According to TM, Ca3Au2AgTl3 (P-62m) (under biaxial strain of +3% in the (0001) plane) (remark: doubtful) has a density of electronic states g(E) within roughly 0.2 eV on either side of the Fermi level of 0.567 states/eV per atom.
At the HSE06 level, Hf4B2GeZn (P-6m2) shows a density of electronic states g(E) within roughly 0.2 eV on either side of the Fermi level of 0.409 states/eV per atom.
According to BEEF-vdW, Hf5Ag3 (P4/mmm) has a density of electronic states g(E) within roughly 0.2 eV on either side of the Fermi level of 0.670 states/eV per atom.
At the r2SCAN level, Zr2MnSi2 (C2/m) shows a density of electronic states g(E) within roughly 0.2 eV on either side of the Fermi level of 0.729 states/eV per atom, a modulus of rigidity (Hill average) of 95.48 GPa, an isotropic Young's modulus in the Voigt–Reuss–Hill (VRH) scheme of 239.3 GPa, a polycrystalline Poisson's ratio ν (Hill average) of 0.253, a longitudinal sound velocity vl (polycrystalline) of 6.939 km s⁻¹ and a transverse sound velocity vt of the polycrystalline aggregate of 3.989 km s⁻¹.
According to PBEsol, PdPt2NiGe2 (P3m1) has a density of electronic states g(E) within roughly 0.2 eV on either side of the Fermi level of 0.397 states/eV per atom.
At the TM level, RuPd3 (Pm-3m) shows a density of electronic states g(E) within roughly 0.2 eV on either side of the Fermi level of 1.519 states/eV per atom.
At the HSE06 level, Li2Cu2CrTe4 (C2/m) shows a density of electronic states g(E) within roughly 0.2 eV on either side of the Fermi level of 0.231 states/eV per atom, an electron spin polarization in an energy window around EF of 7.80 % and a largest local magnetic moment (spin contribution) of 3.436 μB.
At the r2SCAN+rVV10 level, Nb2FeIr3 (Cmmm) shows a density of electronic states g(E) within roughly 0.2 eV on either side of the Fermi level of 0.469 states/eV per atom, an electron spin polarization in an energy window around EF of -29.09 % and a largest local magnetic moment (spin contribution) of 2.469 μB.
According to GAM, titanium diselenide (R-3m) (under 4 GPa) has a density of electronic states g(E) within roughly 0.2 eV on either side of the Fermi level of 0.365 states/eV per atom and a mean Fermi speed of 4.134 10⁵ m/s.
At the PBEsol level, Fe2Pt2CoNi2 (C2/m) shows a density of electronic states g(E) within roughly 0.2 eV on either side of the Fermi level of 0.932 states/eV per atom, an electron spin polarization in an energy window around EF of -63.86 % and a largest local magnetic moment (spin contribution) of 2.762 μB.
At the vdW-DF3-opt1 level, W2Mo5 (I4/mmm) shows a density of electronic states g(E) within roughly 0.2 eV on either side of the Fermi level of 0.597 states/eV per atom.
According to BLYP, Nb3CoNi2Si3 (P3m1) (using the Hf3CoNi2Si3 cell parameters) (remark: doubtful: the average over energy may be far from the value at the Fermi level itself, and can even change the other way) has a density of electronic states g(E) within roughly 0.2 eV on either side of the Fermi level of 0.547 states/eV per atom.
At the PBEsol level, Pt8Pb (I4/mmm) shows a density of electronic states g(E) within roughly 0.2 eV on either side of the Fermi level of 1.090 states/eV per atom.
According to PBEsol, Na2LiFeH6 (P-3m1) has a density of electronic states g(E) within roughly 0.2 eV on either side of the Fermi level of 0.601 states/eV per atom, an electron spin polarization in an energy window around EF of -100 % and a largest local magnetic moment (spin contribution) of 1.085 μB.
At the LDA level, VBr2Cl (Ama2) shows a density of electronic states g(E) within roughly 0.2 eV on either side of the Fermi level of 0.786 states/eV per atom, an electron spin polarization in an energy window around EF of 78.35 % and a largest local magnetic moment (spin contribution) of 1.497 μB.
According to LDA (VWN), Mg4Ni3In (P4/mmm) has a density of electronic states g(E) within roughly 0.2 eV on either side of the Fermi level of 0.457 states/eV per atom.
At the optB88-vdW level, HfSnS2Se2 (Cm) shows a density of electronic states g(E) within roughly 0.2 eV on either side of the Fermi level of 0.226 states/eV per atom, a modulus of rigidity (Hill average) of 16.53 GPa, an isotropic Young's modulus in the Voigt–Reuss–Hill (VRH) scheme of 42.09 GPa and a polycrystalline Poisson's ratio ν (Hill average) of 0.273.
According to r2SCAN+SOC, Ti2Ru7 (Fmmm) (uniaxially strained by +1% along [001]) has a density of electronic states g(E) within roughly 0.2 eV on either side of the Fermi level of 1.205 states/eV per atom.
At the r2SCAN level, NiMo5Ir2 (P-4m2) shows a density of electronic states g(E) within roughly 0.2 eV on either side of the Fermi level of 0.978 states/eV per atom.
At the r2SCAN level, ordered BaCuP0.5As0.5 (P-6m2) (+3% equibiaxial strain in (10-10), other strain components zero) shows a density of electronic states g(E) within roughly 0.2 eV on either side of the Fermi level of 0.111 states/eV per atom and a mean in-plane stress σ∥ (positive = tensile) of 3.724 GPa.
According to r2SCAN+SOC, trimanganese silicide (Fm-3m) has a density of electronic states g(E) within roughly 0.2 eV on either side of the Fermi level of 0.453 states/eV per atom, a largest local magnetic moment (spin contribution) of 1.703 μB and a maximum absolute local orbital moment of 0.016 μB. Measurements on Mn3Si (Fm-3m) find an ordered moment of 2 μB (Heusler type, for Mn, Mn I site, approximate).
According to MS-PBEl, Ti3Te (Pm-3n) (uniaxially strained by -1% along [001]) has a density of electronic states g(E) within roughly 0.2 eV on either side of the Fermi level of 1.448 states/eV per atom, an E_strain of 1.183 meV per atom and a σ_uniaxial (tensile > 0) of -2.018 GPa.
At the LAK level, SrNbPSe2 (P4/mmm) (remark: doubtful) shows a density of electronic states g(E) within roughly 0.2 eV on either side of the Fermi level of 0.378 states/eV per atom.
At the HSE06 level, Co8Ni (I4/mmm) shows a density of electronic states g(E) within roughly 0.2 eV on either side of the Fermi level of 0.401 states/eV per atom, an electron spin polarization in an energy window around EF of -49.57 % and a largest local magnetic moment (spin contribution) of 2.030 μB.
According to r2SCAN+D3(BJ), SeTe (C2/m) (-2% biaxial strain in the (001) plane) has a density of electronic states g(E) within roughly 0.2 eV on either side of the Fermi level of 0.248 states/eV per atom, a mean Fermi speed of 8.139 10⁵ m/s, an E_strain of 4.938 meV per atom and a mean in-plane stress σ∥ (positive = tensile) of -1.359 GPa.
According to vdW-DF2, Pd2In3 (P-3m1) has a density of electronic states g(E) within roughly 0.2 eV on either side of the Fermi level of 0.318 states/eV per atom.
According to PBEsol, TiMnIr (Imma) has a density of electronic states g(E) within roughly 0.2 eV on either side of the Fermi level of 1.176 states/eV per atom and a largest local magnetic moment (spin contribution) of 1.864 μB.
At the HSE06 level, W2Co3PtNi2 (Pmm2) shows a density of electronic states g(E) within roughly 0.2 eV on either side of the Fermi level of 0.441 states/eV per atom.
At the r2SCAN level, AlB2-type chromium diboride (under biaxial strain of -1% in the (0001) plane) shows a density of electronic states g(E) within roughly 0.2 eV on either side of the Fermi level of 0.364 states/eV per atom, a mean Fermi speed of 3.510 10⁵ m/s, an electron spin polarization in an energy window around EF of 67.90 % and a largest local magnetic moment (spin contribution) of 2.081 μB. In experiments on unstrained CrB2 (hexagonal C32 (AlB2-type), P6/mmm), the ordered moment is 0.5 μB (single crystal, for Cr, neutron scattering).
At the r2SCAN level, TiMn4Mo (F-43m) (remark: doubtful: the average over energy may be far from the value at the Fermi level itself, and can even change the other way) shows a density of electronic states g(E) within roughly 0.2 eV on either side of the Fermi level of 1.452 states/eV per atom.
According to r2SCAN, Cs2MnF2I4 (I4/mmm) has a density of electronic states g(E) within roughly 0.2 eV on either side of the Fermi level of 0.187 states/eV per atom, an electron spin polarization in an energy window around EF of 32.32 % and a largest local magnetic moment (spin contribution) of 3.304 μB.
According to rVV10, Co3Al4 (I4/mmm) (under biaxial strain of -0.75% in the (001) plane) has a density of electronic states g(E) within roughly 0.2 eV on either side of the Fermi level of 0.527 states/eV per atom, an electron spin polarization in an energy window around EF of -17.13 %, a largest local magnetic moment (spin contribution) of 1.059 μB, an E_MCA (positive: easy axis, negative: easy plane) of -0.084 meV per atom, a magnetocrystalline anisotropy energy per unit volume (positive values favor an easy axis) of -1.067 MJ/m³ and an orbital magnetic moment of the most magnetic element of 0.039 μB.